First-principles data

trigonal niobium subcarbide (P-3m1)
functional: DFT (LDA)
volume: 13.6 Å³/atom

trigonal InAg (P3m1)
functional: PET-OMat-S (machine-learned potential)
volume: 21.8 Å³/atom

diamond cubic elemental silicon (Fd-3m), at 1.5 GPa
functional: spline MEAM (force field)
volume: 19.7 Å³/atom
lab value: Si (Fd-3m) at ambient pressure: volume 20.02 Å³/atom (298 K, diffraction)

tetragonal Al5RhMoW (P4/mmm)
functional: DFT-PBE
volume: 15.1 Å³/atom

Ca2N (R-3m), at 1 GPa
functional: DFT (LDA)
volume: 21.6 Å³/atom
lab value: Ca2N (R-3m) at ambient pressure: volume 24.02 Å³/atom (298 K, diffraction)

diamond (carbon), at 3 GPa
functional: DFT-PBE
volume: 5.7 Å³/atom
lab value: C (Fd-3m) at ambient pressure: volume 5.67 Å³/atom (diffraction)

zinc-blende ZnO, +2.4% axial strain in the [110] direction
functional: rigid-ion Morse (force field)
volume: 11.7 Å³/atom
lab value: unstrained ZnO (P63mc): volume 11.80 Å³/atom (diffraction)

rock-salt TiN (Fm-3m), +3.6% uniaxial strain along [001]
functional: DFT (r2SCAN)
volume: 9.7 Å³/atom
lab value: unstrained TiN (Fm-3m): volume 9.49 Å³/atom (diffraction)

rock-salt SrS (Fm-3m), at 4 GPa
functional: DFT-PBEsol
volume: 25.0 Å³/atom
lab value: SrS (Fm-3m) at ambient pressure: volume 27.26 Å³/atom (diffraction)

Hf2MoNbN4 (I-4m2)
functional: DFT-PBEsol
volume: 10.8 Å³/atom

tetragonal AgAl (P4/nmm)
functional: PET-OMAD-S (machine-learned potential)
volume: 16.2 Å³/atom
lab value: AgAl (R-3m): volume 17.18 Å³/atom (diffraction)

body-centered cubic elemental rubidium, biaxial ε_∥ = +1.6%, (001) plane
functional: SevenNet-0 (machine-learned potential)
remark: doubtful: the cell may not be fully relaxed
volume: 103.5 Å³/atom
lab value: unstrained Rb (Im-3m): volume 88.14 Å³/atom (77 K, diffraction)

cubic rubidium sulphide, at 6 GPa
functional: PET-OMat-S (machine-learned potential)
volume: 31.8 Å³/atom
lab value: Rb2S (Fm-3m) at ambient pressure: volume 37.31 Å³/atom (diffraction)

C15 Ir2Y
functional: DFT-PBE
volume: 18.1 Å³/atom
lab value: volume 17.58 Å³/atom (diffraction)

CaZnSbF (P4/nmm)
functional: DFT-PBEsol
volume: 19.3 Å³/atom

tetragonal ordered Ge0.75Si0.25 (P-4m2), +1.5% axial strain in the [001] direction
functional: DFT (r2SCAN)
volume: 22.2 Å³/atom

anatase titania (I4_1/amd), at 7.5 GPa
functional: PET-OMAD-S (machine-learned potential)
volume: 10.8 Å³/atom
lab value: TiO2 (I41/amd) at ambient pressure: volume 11.37 Å³/atom (298 K, diffraction)

trigonal AlBP2 (P3m1)
functional: DFT-PBE
volume: 16.1 Å³/atom

tetragonal Al2RhRu (P4/mmm), superlattice period 1 + 1
functional: DFT (r2SCAN)
volume: 13.2 Å³/atom

tetragonal Ti3Co (P4/mmm)
functional: DFT-PBEsol
volume: 14.4 Å³/atom

delafossite copper(I) aluminate (R-3m), at 4 GPa
functional: rigid-ion Morse (force field)
volume: 9.6 Å³/atom
lab value: CuAlO2 (R-3m) at ambient pressure: volume 10.04 Å³/atom (diffraction)

rutile SnO2 (P42/mnm), +0.75% biaxial strain in the (001) plane
functional: rigid-ion Morse (force field)
volume: 12.1 Å³/atom
lab value: unstrained SnO2 (P42/mnm): volume 11.92 Å³/atom (diffraction)

cubic potassium tantalum oxide, biaxial ε_∥ = +1.2%, (001) plane
functional: PET-OMat-S (machine-learned potential)
volume: 13.3 Å³/atom
lab value: unstrained KTaO3 (Pm-3m): volume 12.69 Å³/atom (298 K, diffraction)

cubic BAs (F-43m)
functional: PET-OMAD-S (machine-learned potential)
volume: 13.6 Å³/atom
lab value: volume 13.63 Å³/atom (diffraction)

zinc-blende indium(III) phosphide (F-43m), at 2 GPa
functional: DFT-PBEsol
volume: 24.6 Å³/atom
lab value: InP (F-43m) at ambient pressure: volume 25.03 Å³/atom (diffraction)

trigonal Al3CuIr (P3m1)
functional: PET-OMat-S (machine-learned potential)
volume: 15.6 Å³/atom

tetragonal RhPt (I4_1/amd)
functional: PET-OMAD-S (machine-learned potential)
volume: 14.2 Å³/atom

HfTaNbN3 (I4mm)
functional: MACE-MPA-0 (machine-learned potential)
volume: 11.3 Å³/atom

trigonal strontium disilicide (P-3m1)
functional: WC
volume: 23.1 Å³/atom
lab value: SrSi2 (P4132): volume 23.26 Å³/atom (diffraction)

tetragonal aluminum orthophosphate (I-4), at 12 GPa
functional: DFT (LDA)
volume: 9.8 Å³/atom
lab value: AlPO4 (P3121) at ambient pressure: volume 12.89 Å³/atom (diffraction)

D022 vanadium trialuminide (I4/mmm)
functional: DFT (LDA)
volume: 14.1 Å³/atom

cubic germanium oxide (Fm-3m)
functional: DFT-PBEsol
volume: 9.1 Å³/atom
lab value: GeO2 (P42/mnm): volume 9.21 Å³/atom (diffraction)